First-principles data

monoclinic Bi2 Co1 Mn1 O6 [P2_1/c, monoclinic] was studied in r²SCAN+U, where its shear modulus equals 64 GPa and its E equals 160 GPa.
Within r²SCAN+rVV10, monoclinic Mg3 N7 Zr4 [C2/m, monoclinic] is found to have a shear modulus of 155 GPa and an E of 375 GPa.
Within r2SCAN, Ta3Co2Ni4Zn3 [P-3m1] is found to have a shear modulus of 69 GPa and an E of 187 GPa.
Within r2SCAN, tetragonal P1 W1 [I4_1md, tetragonal] is found to have a shear modulus of 142 GPa and an E of 360 GPa.
rhombohedral Ba1 Ca2 O6 W1 [R3, rhombohedral] was studied in r²SCAN+U, where its shear modulus equals 59 GPa and its E equals 150 GPa.
Within r²SCAN+D4, anti-CdCl2-type Y2C is found to have a shear modulus of 33 GPa and an E of 86 GPa.
Within r2SCAN, monoclinic Al1 Mg1 P3 Si1 [Cc, monoclinic] is found to have a shear modulus of 42 GPa and an E of 109 GPa.
rhombohedral ordered MgSe0.75S0.25 [R3m, rhombohedral] was studied in r²SCAN+rVV10, where its shear modulus equals 45 GPa and its E equals 112 GPa.
SrPbHf2O6 [Pmn21] was studied in r2SCAN, where its shear modulus equals 85 GPa and its E equals 215 GPa.
cubic Ge1 Ni6 O8 [Fm-3m, cubic] was studied in r²SCAN+U+rVV10, where its shear modulus equals 104 GPa and its E equals 264 GPa.
Within r2SCAN, orthorhombic Ba1 Ga3 Sr1 [Cmcm, orthorhombic] is found to have a shear modulus of 18 GPa and an E of 45 GPa.
rhombohedral Sb2Te3 [R-3m, rhombohedral] was studied in r²SCAN+D4, where its shear modulus equals 19 GPa and its E equals 46 GPa. Measurements on Sb2Te3 (R-3m) find a shear modulus of 18 GPa (polycrystal, 300 K, resonant ultrasound) and a Young's modulus of 45 GPa (polycrystal, 300 K, resonant ultrasound).
trigonal C3 Sc1 Zr2 [P-3m1, trigonal] was studied in r2SCAN, where its shear modulus equals 136 GPa and its E equals 333 GPa.
Within r²SCAN+rVV10, monoclinic Hf3 O1 S5 [P2_1/m, monoclinic] is found to have a shear modulus of 29 GPa and an E of 73 GPa.
Within r²SCAN+rVV10, Na2MgSiS4 [Pc] is found to have a shear modulus of 16 GPa and an E of 40 GPa.
Within PBEsol, tetragonal ordered Hf0.5Zr0.5Al3 [P4/mmm, tetragonal] is found to have a shear modulus of 89 GPa and an E of 209 GPa.
Within r²SCAN+rVV10, W3MoTe8 [P63/mmc] is found to have a shear modulus of 32 GPa and an E of 75 GPa.
orthorhombic B1 N1 Sc3 [Imm2, orthorhombic] was studied in r2SCAN, where its shear modulus equals 67 GPa and its E equals 165 GPa.
Within r²SCAN+rVV10, cubic Br6 Cs2 Hg1 Mg1 [Fm-3m, cubic] is found to have a shear modulus of 14 GPa and an E of 36 GPa.
tetragonal Be2 Fe1 Si3 [I4cm, tetragonal] was studied in r2SCAN, where its shear modulus equals 92 GPa and its E equals 227 GPa.
monoclinic Cu1 Na2 O4 Zr1 [C2/m, monoclinic] was studied in r²SCAN+U, where its shear modulus equals 60 GPa and its E equals 150 GPa.
BiSn4PTe4 [R3m] was studied in r2SCAN, where its shear modulus equals 17 GPa and its E equals 43 GPa.
Within r2SCAN, orthorhombic Al5 B3 Mo3 Ru1 [Cmcm, orthorhombic] is found to have a shear modulus of 147 GPa and an E of 358 GPa.
TlCuCd2Sb2S6 [I-42m] was studied in r2SCAN, where its shear modulus equals 14 GPa and its E equals 36 GPa.
tetragonal Be1 Ge1 N2 [P4_12_12, tetragonal] was studied in r2SCAN, where its shear modulus equals 129 GPa and its E equals 318 GPa.
tetragonal Al2 N4 Sn1 Zn1 [I-42m, tetragonal] was studied in r2SCAN, where its shear modulus equals 96 GPa and its E equals 245 GPa.
Within r²SCAN+U, tetragonal F6 Fe2 Pd1 [P4_2/mnm, tetragonal] is found to have a shear modulus of 29 GPa and an E of 79 GPa.
W5SiB2 [I4/mcm] was studied in r2SCAN, where its shear modulus equals 164 GPa and its E equals 421 GPa.
orthorhombic Ce2 Rb2 S5 [Cmce, orthorhombic] was studied in r²SCAN+rVV10, where its shear modulus equals 21 GPa and its E equals 54 GPa.
Within r²SCAN+U, orthorhombic Li2 Mn1 O6 Si2 [Fdd2, orthorhombic] is found to have a shear modulus of 37 GPa and an E of 95 GPa.
hexagonal Te1 Zr1 [P-6m2, hexagonal] was studied in r²SCAN+rVV10, where its shear modulus equals 61 GPa and its E equals 152 GPa.
Within r2SCAN, rhombohedral F6 Pd1 Pt1 [R-3, rhombohedral] is found to have a shear modulus of 22 GPa and an E of 56 GPa.